DFT results

## Sc₅PdIn₄ in P4/mmm, #123
HSE results
remark: doubtful: the average over energy may be far from the value at the Fermi level itself, and can even change the other way
density of states N(E) averaged over approximately E_F ± 0.2 eV: 0.472 states/eV per atom

## ordered Cs₀.₇₅Rb₀.₂₅Cl in Im3̄m, #229
GGA-PBEsol results
harmonic average of the effective mass of holes over crystal directions: 1.230 m_0
G_H: 11.00 GPa
Young's modulus (Voigt–Reuss–Hill average): 27.65 GPa
elastic stiffness c11: 38.77 GPa
elastic stiffness c12: 8.94 GPa

## Rb₂CuBrCl₂I in Amm2, #38
HSE results
remark: not the ground state
electron band mass: 1.10 m_0

## K₂AgCoCl₆ in P3̄m1, #164
r²SCAN results
elastic stiffness c33: 35.79 GPa
elastic stiffness c44: 2.00 GPa
Poisson's ratio ν_H in the Hill approximation: 0.318

## FeAu5Ag2 in I4/mmm
vdW-DF-C09 results
density of states N(E) averaged over approximately E_F ± 0.2 eV: 0.654 states/eV per atom
spin polarisation in the vicinity of the Fermi level: -59.50 %
maximum local spin moment: 3.063 μ_B

## RuCo₂Ni in Cm, #8
PET-OMat-S (machine-learned potential) results
average volume per atom: 12 Å3/atom

## TaMn₂Ga in P4/mmm, #123
r²SCAN results
remark: doubtful: the run may have ended in a false, metastable or unconverged electronic or spin state
net magnetization: 0.8 μB/atom

## TaIrP in Pnma
PET-MAD-S 1.6 (machine-learned potential) results
average volume per atom: 14 Å3/atom

## Mn₂CoSi in F4̄3m, #216
GGA-PBEsol results
remark: doubtful: the cell is unstable against strain in DFT
longitudinal wave velocity of the polycrystalline aggregate: 7.143 km/s
v_t (polycrystal): 3.765 km/s
Debye temperature Θ_D from the average sound velocity: 569.2 K

## Ba₄Sr₃MgGe₄ in Pm, #6, +0.75% biaxial strain in the (001) plane
GGA-PBEsol results
average volume per atom: 33 Å3/atom

## MgRuNi₂C in P4/mmm, #123
HSE results
elastic stiffness c33: 542.6 GPa
elastic stiffness c44: 105.1 GPa
Poisson's ratio ν_H in the Hill approximation: 0.276
longitudinal wave velocity of the polycrystalline aggregate: 6.920 km/s
v_t (polycrystal): 3.847 km/s
Debye temperature Θ_D from the average sound velocity: 566.2 K

## Ti₆SiGe₅ in C2, #5
GAM results
computed E_gap: 0.0 eV

## LiMgLa₂Ru₂Si₄ in C222, #21
r²SCAN results
density of states N(E) averaged over approximately E_F ± 0.2 eV: 0.695 states/eV per atom

## MoTiSn₂Se₈ in C2/m, #12
GGA-PBEsol results
density of states N(E) averaged over approximately E_F ± 0.4 eV: 0.507 states/eV per atom

## Lu₃TlC in Pm3̄m, #221
optB88-vdW results
average volume per atom: 22 Å3/atom

## WP₂ in Cmc2₁, #36, +2.25% shear strain between [001] and [100]
r²SCAN results
density of states N(E) averaged over approximately E_F ± 0.2 eV: 0.168 states/eV per atom
energy relative to the unstrained structure: 3.852 meV per atom
shearing stress (τ): 3.696 GPa

## ordered InMo₀.₅W₀.₅N₃ in R3, #146
PET-OMat-S (machine-learned potential) results
formation energy: 0.0 eV per atom

## ordered PtTe₀.₅Se₀.₅ in P4/mmm, #123
r²SCAN results
crystallographic density D_x: 12.49 g/cm³
average nearest-neighbour interatomic distance: 2.696 Å
unit-cell edge length a: 3.837 Å
lattice parameter c: 5.391 Å
average Te-site bond length (6 nearest neighbors): 2.707 Å

## Ga₂AlB₂As₅ in Imm2, #44
MACE-MPA-0 (machine-learned potential) results
bulk modulus: 71 GPa

## CdHgS2 in Pna21, -1.5% biaxial strain in the (001) plane
mTASK results
computed smallest valence-to-conduction band gap at the same k-point: 1.621 eV

## beta-InSe, at 2 GPa
GW (G0W0@r²SCAN) results
computed E_gap: 1.5 eV
expt.: InSe (P63/mmc) at ambient pressure: band gap 1.27 eV (300 K, optical absorption)

## La₂BiAs in P4/mmm, #123
PBEsol+D3 results
density of states N(E) averaged over approximately E_F ± 0.2 eV: 0.120 states/eV per atom

## FeZnPb₂O₆ in R3, #146, +1.5% uniaxial strain along [0001]
HSE results
maximum local spin moment: 4.147 μ_B

## ordered W₀.₇₅Mo₀.₂₅O₃ in I4mm, #107, +2.4% uniaxial strain along [100]
GW (G0W0@r²SCAN) results
computed smallest valence-to-conduction band gap at the same k-point: 1.012 eV
median photon energy of the optical transitions: 5.005 eV

## LiNbIrAl in P4/nmm
HSE results
remark: doubtful: it includes the strain energy of another functional's geometry
total energy with respect to the F4̄3m-ordered phase: 226.8 meV per atom

## ordered In₀.₂₅Sc₀.₇₅N in R3m, #160
PET-OMAD-S (machine-learned potential) results
G_H: 46.52 GPa
Young's modulus (Voigt–Reuss–Hill average): 125.7 GPa
elastic stiffness c11: 218.3 GPa
elastic stiffness c12: 109.7 GPa
elastic stiffness c13: 94.32 GPa
elastic stiffness c33: 226.1 GPa

## C20H10N2 in P-1, at 4.5 GPa
rVV10 results
remark: doubtful: the cell isn't fully relaxed
electron band mass: 2.03 m_0

## Sc₂Pd₃Ag in P4mm, #99, -2% biaxial strain in the (001) plane
r²SCAN results
ε_⊥ (normal to the (001) plane): 2.416 %

## U3O8 in Cmmm, started as Cmmm
OFR2 results
remark: doubtful: it includes the strain energy of another functional's geometry
formation energy: -3.3 eV per atom
expt.: U3O8 (Amm2): formation enthalpy -3570 kJ/mol (298.15 K)

## NbRh₂Zn in I4/mmm, #139, +5.4% shear strain between [001] and [110]
r²SCAN results
average nearest-neighbour interatomic distance: 2.638 Å
distance from rhodium to the closest atom in its first coordination shell: 2.637 Å
first-shell Rh bond distance (max.): 2.892 Å

## TiFe2Sn in P4/mmm
MACE-MPA-0 (machine-learned potential) results
average volume per atom: 14 Å3/atom
expt.: TiFe2Sn (Fm-3m): volume 13.96 Å³/atom (diffraction)

## C₁₀H₂₄Cu₂N₄O₈ in P1̄, #2, at 0.5 GPa
HSE06+D3(BJ) results
remark: not the ground state; doubtful
electron band mass: 5.34 m_0